DFT results

Within PET-MAD-S 1.6 (machine-learned potential), Hf2ZrTiO8 (P2, #3) (-1% (001) biaxial strain) is found to have a mean atomic volume of 13.4 Å³/atom.
B2 ScRu (uniaxially strained by -2.4% along [001]) was studied in PBE, where its mean atomic volume equals 16.3 Å³/atom. Experiment gives unstrained ScRu (Pm-3m) a volume of 16.43 Å³/atom (diffraction).